Calculated properties

NaHf3P4 [R-3m] by r2SCAN → D_calc 7.26 g/cm³, decomposition energy ΔEd (compound minus competing phases) 19 meV atom⁻¹, atomisation energy per atom 5.40 eV per atom, electronic density of states at the Fermi level N(EF) 0.21 per eV per atom
Zn₂Si₂O₃(PO₄)₂ [P1, no. 1] by r2SCAN → decomposition energy ΔEd (compound minus competing phases) 32 meV atom⁻¹
MoSBr [F-43m] by r2SCAN+rVV10 → heat of formation -0.93 eV per atom
Sr2CuO3 [Immm] by vdW-DF-cx → D_calc 5.55 g/cm³, decomposition energy ΔEd (compound minus competing phases) -34 meV atom⁻¹
Ag₂In₃Pb [Fmm2, no. 42] by r2SCAN → heat of formation -0.01 eV per atom
Y₂MgGe₂ [P4/mbm, no. 127], wavelength: 633, thickness: 10 by PBE → chroma 1, solar-weighted absorptance of a planar surface 50 %, luminous transmittance in daylight (10 nm film) 21 %, width of the energy window where the principal components of Re ε differ in sign 0.00 eV, reflectivity difference ΔR between polarisations at λ = 633 nm 7 points
ordered Ga₀.₇₅Al₀.₂₅S [P2₁/m, no. 11] by HSE06 → calculated direct band gap 2.47 eV
RaTeI [P4bm, no. 100], gap: own, wavelength: 589, thickness: 500 by r2SCAN with independent particles and r2SCAN's gap → spread of the absorption onset energy E_onset between polarisations 1.69 eV, α(589 nm) 14.01 per μm, photovoltaic efficiency limit for an absorber thickness of 500 nm 31.2 %, ε∞ (IPA) 7.57
WPt [Pmma, no. 51] by r2SCAN → volume 15.2 Å3/atom
MgZnB₂O₅ [P1̄, no. 2], temperature: 300 by Boltzmann equation in r2SCAN → lattice thermal conductivity (κxx + κyy + κzz)/3 at room temperature (r2SCAN, BTE) 3.17 W/m·K, r2SCAN phonon thermal conductivity κph in the direction of poorest heat conduction at room temperature 2.13 W/m·K, ratio of the largest to the smallest principal lattice thermal conductivity at room temperature calculated with r2SCAN 2.2, mean relative phonon linewidth at room temperature (r2SCAN) 3.1 %, coherence fraction κC/(κP + κC) at room temperature from r2SCAN BTE calculations 17 %
RbLiTiO3 [Cmcm] by r2SCAN → D_calc 3.95 g/cm³, decomposition energy ΔEd (compound minus competing phases) 25 meV atom⁻¹, atomisation energy per atom 5.31 eV per atom
CaScMg₆B₄ [P3m1, no. 156], wavelength: 700, thickness: 10 by r2SCAN → b* (yellowness/blueness) 2, chroma 3, solar-weighted absorptance of a planar surface 22 %, luminous transmittance in daylight (10 nm film) 30 %, width of the energy window where the principal components of Re ε differ in sign 0.00 eV, reflectivity difference ΔR between polarisations at λ = 700 nm 4 points
K₂ZnO₂ [Ibam, no. 72] by r2SCAN+rVV10 → D_calc 3.56 g/cm³, decomposition energy ΔEd (compound minus competing phases) -19 meV atom⁻¹, atomisation energy per atom 3.37 eV per atom; vs measured: density 3.36 g/cm³ (orthorhombic)
CuSi4P3 [Amm2] by r2SCAN → net magnetic moment μ 0.00 μB/atom
Ba2C6As [P-3m1] by r2SCAN+rVV10 → solar-weighted absorptance of a planar surface 64 %, −ε1/ε2 at 1550 nm 1.74, reflectivity at 1550 nm 68 %, reflectivity difference ΔR between polarisations at λ = 1550 nm 59 points
GeBrCl [Pc] by optB86b-vdW → net magnetic moment μ 0.00 μB/atom
tellurium dioxide (TeO₂) [P2₁/c, no. 14] by r2SCAN+rVV10 (remark: without LO-TO splitting) → highest phonon wavenumber at q = 0 (without LO–TO splitting) 718 cm⁻¹; vs measured: TeO2 (alpha-TeO2 tetragonal, P41212): highest zone-centre phonon 784 cm⁻¹ (single crystal, polarized Raman)
NaGeNbO₅ [Cc, no. 9] by r2SCAN+rVV10 → D_calc 4.39 g/cm³, decomposition energy ΔEd (compound minus competing phases) 14 meV atom⁻¹, atomisation energy per atom 5.71 eV per atom
MgIn2S4 [Imma] by r2SCAN → volume 22.2 Å3/atom; vs measured: MgIn2S4 (Fd-3m): volume 21.80 Å³/atom (diffraction)
SrNiCuGe [R3m, no. 160] by PBEsol → D_calc 6.09 g/cm³, electronic density of states at the Fermi level N(EF) 0.51 per eV per atom
AsSeI [P3m1, no. 156], gap: own, wavelength: 589, thickness: 500 by r2SCAN → optical anisotropy Δn (589 nm) 1.273
BaTb2MgO5 [Immm] by r2SCAN, at 300 K with vibrations → V(300 K) from r2SCAN with phonon contributions 14.07 Å3/atom
NaVMoO₆ [P1, no. 1] by HSE06 → calculated direct band gap 3.32 eV
CaNi₂GeP [I4mm, no. 107] by r2SCAN → net magnetic moment μ 0.00 μB/atom